Simulation summary

PBEsol gives the thallium lithium iridium chloride TlLiIrCl₆ (P312, no. 149) a cell volume per atom of 24.2 Å³/atom. rev-vdW-DF2 gives Sn₂TiSe₅S (Cm, no. 8) a cell volume per atom of 24.3 Å³/atom. PBEsol gives hexagonal zinc telluride (P6₃mc, no. 186) a bulk modulus B_0 of 50 GPa. Experimentally, ZnTe (cubic ZnS type, F-43m) has a bulk modulus of 51 GPa (mean cation polyhedral modulus, equals crystal's by symmetry). HSE06 predicts that Y4Ag3Zn (P4/mmm) (+2% biaxial strain in the (001) plane) has a DOS within ~0.2 eV of E_F of 0.475 states/eV per atom. LDA predicts that Ga₅NP₄ (Imm2, no. 44) (remark: doubtful: the gap is so narrow that the bands may be inverted) has an electron band mass of 0.08 m_e. PBEsol+D3(BJ) gives chalcopyrite silver aluminium sulfide (under +3% shear between [110] and [001]) an electron band mass of 0.22 m_e. evGW0@PBEsol gives PbF4 (C2/c) a calculated band-gap energy of 3.26 eV. PBEsol predicts that the potassium lead cobalt hydride KPbCoH₆ (Cm, no. 8) (remark: doubtful) has an electron band mass of 0.83 m_e. HISS gives NdOI (P4/nmm, no. 129) a calculated band-gap energy of 4.77 eV. r2SCAN predicts that HgCu8 (I4/mmm) has a DOS within ~0.2 eV of E_F of 0.290 states/eV per atom, a polycrystalline shear modulus in the Voigt-Reuss-Hill approximation of 44.84 GPa, a VRH-averaged elastic modulus E of 122.1 GPa, a stiffness matrix element C11 of 216.9 GPa, a stiffness matrix element C12 of 92.07 GPa and a stiffness matrix element C13 of 132.8 GPa. r2SCAN predicts that intermetallic La₃Pd₄Cu₄ (Immm, no. 71) ([100] axis strained uniaxially by +0.5%) has a DOS within ~0.4 eV of E_F of 0.426 states/eV per atom, a strain energy per atom of 0.144 meV/atom and a stress along the uniaxial loading direction (positive for tension) of 0.434 GPa. PBEsol gives the zirconium cadmium nitride Zr₂CdN (Cmcm, no. 63) (keeping the Zr₂ZnN lattice) a calculated band-gap energy of 0.00 eV. AM05 predicts that AlSnO3 (P-31m) (remark: doubtful: it includes the strain energy of another functional's geometry) has a formation energy per atom of -2.12 eV atom⁻¹. r2SCAN+D3(BJ) predicts that C₁₂H₉NOS₂ (P2₁/c, no. 14) (pressurized to 1 GPa) has a hole effective mass (harmonic mean over directions) of 1.627 m_e. HSE06+D3(BJ) predicts that C₂₀H₈N₂S₄ (P2₁, no. 4) (pressurized to 4.5 GPa) has a calculated band-gap energy of 2.15 eV. r2SCAN predicts that intermetallic RhNi₇ (Fm-3m, no. 225) ((001) biaxial strain, ε = -1.6%) has a cell volume per atom of 10.9 Å³/atom. r2SCAN gives BeCd5Te6 (P3m1) (on the lattice of BeZn5Te6) an avg. NN distance r_NN of 2.579 Å and an average Cd-site bond length (4 nearest neighbors) of 2.653 Å. HSE06 gives intermetallic V₁₂Cu₃Ni (I4/mmm, no. 139) a cell volume per atom of 12.6 Å³/atom. r2SCAN gives lanthanum pentanickel (LaNi₅) (P6/mmm, no. 191) (keeping the PuNi₅ lattice) a total magnetic moment per atom of 0.28 μB per atom. HSE06 gives tin monoselenide (SnSe) (I4/m, no. 87) ((001) biaxial strain, ε = +0.8%) a calculated smallest direct gap of 1.834 eV. Experimentally, unstrained SnSe (orthorhombic layered Pmcn, Pnma) has a smallest direct gap of 1.05 eV (300 K, polarised white-light reflection/transmission). HSE03 predicts that Sc2W2BC2 (P1) (+1.6% biaxial strain in the (001) plane, other dimensions held) has a DOS within ~0.4 eV of E_F of 0.363 states/eV per atom. HSE06 predicts that the barium gallium germanide Ba₃Ga₂Ge₂ (Immm, no. 71) has a Debye characteristic temperature from elastic data of 226.6 K. r2SCAN predicts that Ba3Ti2O7 (Imm2) (-1% biaxial strain in the (010) plane) has a strain energy per atom of 2.242 meV/atom and an avg. in-plane stress (+ = tension) of -2.151 GPa. PET-OMat-S (machine-learned potential) predicts that the lutetium scandium thallium selenide LuScTl₂Se₄ (P2/m, no. 10) has a lowest zone-centre optic mode frequency (negative when imaginary) of 23.13 cm-1.